Simulation summary

Formula & Symmetry & System & Theory & Remark & Result & experimental value \\
\hline
BaLi$_{4}$Sb$_{2}$ & R-3m & +6.75% [0001]/[11-20] shear strain & evGW0@r2SCAN & - & photon energy at which the absorption coefficient reaches 10 μm⁻¹ 2.282 eV; optical reflectivity at a wavelength of 589 nm 31.80 %; real part of the complex refractive index at 589 nm 3.583; extinction coefficient at 589 nm 0.096; real part of the complex refractive index at 193 nm 1.132; extinction coefficient at 193 nm 2.135 & - \\
Na$_{2}$NiS$_{2}$ & Ibam & - & PBEsol & not the ground state & compression modulus 40 GPa & - \\
PdCu$_{5}$P & P4/mmm & - & PBEsol & - & density of states within about 0.2 eV of the Fermi energy 0.428 states/eV per atom & - \\
KGaSiS$_{4}$ & I-4 & - & HSE06 & - & calculated bandgap 4.36 eV & - \\
C20H20F6O4PS12 & P-1 & - & rVV10 & - & volume per atom 11.7 Å³/atom & volume 12.20 Å³/atom (293 K, diffraction) \\
Y$_{2}$Ag$_{2}$In$_{3}$ & C2/m & - & HSE06 & - & calculated bandgap 0.00 eV & - \\
ordered TiS$_{1.5}$Te$_{0.5}$ & P3m1 & P = 4 GPa & optB88-vdW & - & density of states within about 0.2 eV of the Fermi energy 0.366 states/eV per atom & - \\
RuCu & Pm-3m & - & r2SCAN & - & ρ 10.91 g/cm3; mean distance to the closest neighbouring atom 2.534 angstrom; cell parameter a 2.926 angstrom; Ru-site bond length averaged over the 8 nearest neighbours 2.534 angstrom & - \\
Mg6SnSiNF & F-43m & - & r2SCAN & - & formation energy per atom -0.75 eV atom⁻¹ & - \\
Na$_{2}$ThP$_{2}$ & P-3m1 & - & MACE-MPA-0 (machine-learned potential) & - & volume per atom 24.8 Å³/atom & - \\
HfZrSbAs & P63mc & - & AM05 & - & density of states within about 0.4 eV of the Fermi energy 0.295 states/eV per atom & - \\
MgSnCl$_{6}$ & P312 & - & PET-MAD-S 1.6 (machine-learned potential) & - & G$_{Hill}$ 22.75 GPa; E$_{Hill}$ 56.86 GPa; C$_{11}$ 66.45 GPa; C$_{12}$ 23.06 GPa; C$_{13}$ 22.62 GPa; C$_{33}$ 71.71 GPa & - \\
Mg6ZnGa2 & P-62m & - & MS1 & - & formation energy per atom -0.12 eV atom⁻¹ & - \\
Ti$_{6}$Ga$_{2}$C & Fm-3m & - & PBEsol & - & total magnetic moment per atom 0.21 Bohr magnetons per atom & - \\
Ti$_{4}$FeZn & P4/mmm & - & HSE06 & - & volume per atom 15.0 Å³/atom & - \\
CsSbTe$_{2}$ & R3m & +3.6% [0001]/[11-20] shear strain & LDA & - & strain-induced change in total energy 3.183 meV atom⁻¹; shear stress τ 0.744 GPa & - \\
NOBr & Pnma & - & GW (G0W0@r2SCAN) & - & calculated min. direct gap 2.448 eV & - \\
C$_{16}$H$_{10}$HgN$_{4}$S$_{4}$ & C2 & - & r2SCAN+D3(BJ) & - & volume per atom 12.3 Å³/atom & volume 12.51 Å³/atom (105 K, diffraction) \\
Sc$_{2}$TiO$_{5}$ & Cmcm & +1.6% biaxial strain parallel to (001) & rigid-ion Morse (force field) & - & volume per atom 13.0 Å³/atom & - \\
C6H6BIO2 & P-1 & at 0.5 GPa & r2SCAN+D3(BJ) & - & hole effective mass m$_{h}$* harmonically averaged over directions 3.070 m_e & - \\
ordered Hf$_{0.5}$Zr$_{0.5}$SSe & P2/m & - & LDA & - & volume per atom 21.9 Å³/atom & - \\
Si$_{6}$CSn$_{4}$Ge & P1 & P = 6 GPa & PBEsol & - & density of states within about 0.4 eV of the Fermi energy 0.109 states/eV per atom & - \\
Ag$_{4}$HgGe$_{2}$Te$_{7}$ & Cc & - & r2SCAN & - & formation energy per atom -0.11 eV atom⁻¹ & - \\
Cd$_{3}$PbTe$_{4}$ & Pm-3m & - & TM & - & volume per atom 28.7 Å³/atom & - \\
Y$_{4}$Rh$_{2}$Co$_{2}$BC & I4/mmm & -1.5% [001] uniaxial strain, lateral dimensions fixed & PBEsol & - & total magnetic moment per atom 0.03 Bohr magnetons per atom & - \\
fluorite-type AuGa$_{2}$ & - & - & PBEsol & without LO-TO splitting & maximum zone-center phonon frequency (no LO-TO splitting) 150 1/cm & - \\
CH$_{5}$NS$_{2}$ & Pc & P = 4 GPa & r2SCAN+D3(BJ) & - & calculated min. direct gap 1.489 eV & - \\
SmSb2O4Cl & P4/mmm & - & SOGGA & - & total magnetic moment per atom 0.62 Bohr magnetons per atom & - \\
CoNi$_{3}$ & I4/mmm & - & PBEsol & - & volume per atom 10.4 Å³/atom & - \\
Ti$_{2}$Nb$_{4}$Ni$_{9}$ & C2/m & - & MACE-MPA-0 (machine-learned potential) & - & formation energy per atom -0.20 eV atom⁻¹ & - \\
ZrCr$_{2}$MnO$_{8}$ & Cm & - & r2SCAN & doubtful: the gap is so narrow that the bands may be inverted & hole effective mass m$_{h}$* harmonically averaged over directions 0.689 m_e & - \\
YSiO & R-3m & - & evGW0@PBEsol & - & photon energy at which the absorption coefficient reaches 10 μm⁻¹ 2.257 eV; optical reflectivity at a wavelength of 589 nm 32.81 %; real part of the complex refractive index at 589 nm 3.668; extinction coefficient at 589 nm 0.220; real part of the complex refractive index at 193 nm 1.536; extinction coefficient at 193 nm 1.543 & - \\